DFT results

With DFT (r2SCAN), we obtain for a (111) slab of L12 UIr3 (4.6 Å film) a work function of 3.95 eV.
Calculations on Zn at the In position (site 1 of 3) in In3Ga3B2As8 [Pm] (1 in 6) with hybrid DFT (HSE06) (remark: doubtful: it includes the strain energy of another functional's geometry) yield a substitution energy of 0.28 eV.
With DD-RSH-CAM, we obtain for a neutral N vacancy (site 3 of 5) in Ga2Al3N5 [R3m] (40-atom cell) (remark: doubtful: the k-mesh, or the interpolation on it, may be too coarse) a calculated widest gap near the Fermi level of 2.090 eV, a net spin moment of the cell of 0.500 μB and a largest spin moment on one atom of 0.072 μB. When Ga2Al3N5 (alloy, P63mc) is measured, the band gap is 5.0 eV (film, 10 K, band-edge photoluminescence peak).
With DFT (r2SCAN), we obtain for Mo at the In position in silver indium telluride (AgInTe2) [I-42d] (1 in 8) a lattice constant a of 6.499 Å, a lattice constant c of 12.77 Å, a mean distance from the doped site to its 4 nearest neighbours of 2.635 Å and a change in volume per atom of -1.132 %.
With DFT (PBEsol), we obtain for the (11-20) surface of Cu2AsCl [P3m1] (6.6 Å film) a surface energy of 0.09 J/m².
Calculations on the (001) surface of Y5Ir2 [C2/c] (10.6 Å film) with DFT (r2SCAN) yield a work function of 3.16 eV.
With DFT (PBEsol), we obtain for Se substituting for Br in a sheet of Sc2O2ClBr (1 in 4) a net spin moment of the cell of 1 μB and a largest spin moment on one atom of 0.610 μB.
With PET-OMat-S (machine-learned potential), we obtain for a neutral N vacancy in Hf6C3N2O [P-1] (36-atom cell, from the pure elements) a formation energy of 3.37 eV.
With PET-OMat-S+D3(BJ) (machine-learned potential), we obtain for a (100) slab of ordered Hg0.4Zn0.6S [Imm2] (7.8 Å film) a surface energy of 0.49 J/m².
Calculations on Nb3Sb2Te5 [I-43m] with hybrid DFT (HSE06) yield a calculated widest gap near the Fermi level of 1.260 eV and a calculated gap between filled and empty levels of 1.260 eV.
Calculations on β-PbO [Pbcm] with evGW0@PBEsol yield a calculated band gap of 2.69 eV. Experimentally, PbO (Pbcm) has a band gap of 2.5 eV (orthorhombic beta).
Calculations on ScTaN2O [Ima2] with DFT (PBEsol) yield a formation energy of -1.95 eV per atom.
Calculations on a (100) slab of Pb2SnSSe2 [Imm2] (8.5 Å film) with DFT (r2SCAN) yield an ionization potential of 4.55 eV.
With DFT (PBEsol), we obtain for MgLaYAg [P4mm] a density of states within about 0.4 eV of the Fermi level of 0.997 states/eV per atom.
Calculations on a (110)-oriented film of PtCuAl (about 8 Å thick, with Ag for the outermost Cu) with hybrid DFT (HSE06) yield a work function of 4.16 eV.
With DFT (r2SCAN), we obtain for a neutral O-site vacancy (4-fold site) in Sc6NbO12 [R-3] (38-atom cell) a mean outward shift of the defect site's first shell of neighbours of 0.245 Å and a largest shift of a host atom of 0.419 Å.